Simulation summary

LDA gives Cs2Al2Br3Cl3 [#42] a formation energy per atom of -1.69 eV per atom. GFN1-xTB (tight binding) gives Al6PAs5 [#6] a bulk modulus of 68 GPa. MACE-MPA-0 (machine-learned potential) predicts that MgSc2ZrO6 [#14] has a mean atomic volume of 11.4 Å³/atom. RPBE predicts that 4H-ZnS [#186] (input structure: variant 2 in space group P63mc) has a calculated minimum vertical band gap of 2.228 eV. Measurements on it find a band gap of 3.85 eV (4H). PBE predicts that Mg3Zn4S2Se5 [#160] ([1-100]–[0001] shear strain: +1.12%) has a calculated Eg of 1.45 eV. GFN1-xTB (tight binding) predicts that anatase TiO2 [#141] (-1% [110] uniaxial strain) (remark: without LO-TO splitting) has a highest Γ-point phonon frequency of 552 1/cm. In the lab, unstrained TiO2 (anatase, I41/amd) shows a highest zone-centre phonon of 639 cm⁻¹ (powder, Raman). rev-vdW-DF2 predicts that AlBN2 [#8] has a mean atomic volume of 10.1 Å³/atom. MACE-MPA-0 (machine-learned potential) gives B2AlN3 [#156] a formation energy per atom of -0.95 eV per atom. LDA predicts that BaCdFeH6 [#216] has a calculated minimum vertical band gap of 1.467 eV. PET-OMAD-S (machine-learned potential) predicts that InAl2BP4 [#156] (-0.75% [0001] uniaxial strain) has a mean atomic volume of 19.2 Å³/atom. LDA gives CoNiGe2 [Pmn21] (+2% biaxial strain in the (001) plane, other dimensions held) a D(E) averaged from about 0.2 eV below to about 0.2 eV above EF of 0.396 states/eV per atom, an E_strained − E_unstrained of 12.68 meV atom⁻¹ and an avg. in-plane stress (+ = tension) of 7.520 GPa. r2SCAN predicts that Al3As2Sb [#8] has a D_calc of 3.903 g/cm^3, a ⟨dNN⟩ of 2.493 Å, an a-axis lattice constant of 21.47 Å, a lattice constant b of 4.135 Å, a c-axis length of 7.166 Å and a conventional-cell β of 109.4 degrees. SevenNet-0 (machine-learned potential) gives InGaAlP3 [#156] a formation energy per atom of -0.41 eV per atom. HSE06@PBE predicts that InGaN2 [P3m1] has a calculated minimum vertical band gap of 1.076 eV. In the lab, In0.5Ga0.5N (alloy, wurtzite, P63mc) shows a band gap of 1.75 eV (film, 295 K, optical absorption). PBE+SOC predicts that Hg2SbBr [#156] (in the unit cell of Hg2BiBr) has a D(E) averaged from about 0.2 eV below to about 0.2 eV above EF of 0.331 states/eV per atom and an average Fermi velocity of 6.244 10⁵ m/s. PBE+U gives Na2CrO4 [#63] a calculated Eg of 2.91 eV. BLYP gives LaYAl2O6 [#121] (remark: doubtful) a hole effective mass mh* harmonically averaged over directions of 1.188 m_0. SevenNet-l3i5 (machine-learned potential) predicts that CoNiAl2 [#123] ([100]–[001] shear strain: +3%) has an E_strained − E_unstrained of 2.874 meV atom⁻¹ and a shear stress τ of 2.587 GPa. WC gives bromargyrite (AgBr) a mean atomic volume of 23.1 Å³/atom. In the lab, it shows a volume of 24.07 Å³/atom (diffraction). PBE predicts that RuNiGe2 [#123] ((001) in-plane biaxial strain of +1.5%) has a frequency of the lowest Γ-point optical mode (negative values denote imaginary frequencies) of 93.25 1/cm. PBEsol gives a two-dimensional crystal of Sb6STe8 (+0.8% equibiaxial in-plane strain) an E_strained − E_unstrained of 0.867 meV atom⁻¹ and an average in-plane stress σ2D (+ tensile, − compressive) of 0.602 N/m. MACE-MPA-0 (machine-learned potential) gives Bi2FeAlO6 [#146] (+2% [0001] uniaxial strain) an E_strained − E_unstrained of 2.378 meV atom⁻¹ and a stress along the uniaxial loading direction (positive for tension) of 3.021 GPa. PBEsol gives FeTi2O3Se [#8] a D_calc of 5.422 g/cm^3, a ⟨dNN⟩ of 2.023 Å, an a-axis lattice constant of 11.00 Å, a lattice constant b of 3.108 Å, a c-axis length of 5.376 Å and a conventional-cell β of 111.8 degrees. AM05 gives rock salt HfC [#225] ((110) in-plane biaxial strain of -1.5%) a calculated Eg of 0.00 eV.